Tl2AgAuS2 (P-1) | HSE06 | calculated smallest direct gap: 1.45 eV
CsPaSe3 (Pm-3m) | r2SCAN | calculated smallest direct gap: 1.05 eV
Tl3Co4F13 (I4/mmm) | HSE06 | calculated smallest direct gap: 2.14 eV
MgSn2F6 (P21/c) | r2SCAN | calculated smallest direct gap: 4.38 eV
Ca3Zn2P2H4 (I4/mmm) | PBE | calculated smallest direct gap: 1.35 eV
BeGeN2 (Pna21) | HSE06 | calculated smallest direct gap: 5.03 eV [measured: BeGeN2 (Pmc21): band gap 4.9 eV (powder, diffuse reflectance)]
TiF2 (titanium difluoride) (Fm-3m) | r2SCAN | calculated smallest direct gap: 2.05 eV
CsClO4 (P4/nbm) | HSE06 | calculated smallest direct gap: 7.45 eV
CaB2C2 (I4/mcm) | HSE06 | calculated smallest direct gap: 1.68 eV
KLuP2S6 (P312) | HSE06 | calculated smallest direct gap: 4.08 eV
NaCo(CO3)2 (R3) | HSE06 | calculated smallest direct gap: 4.20 eV
NaLi3SiS4 (Aea2) | r²SCANh | calculated smallest direct gap: 4.93 eV | density: 1.78 g/cm3 | decomposition energy ΔE_d (compound minus competing phases): 17 meV per atom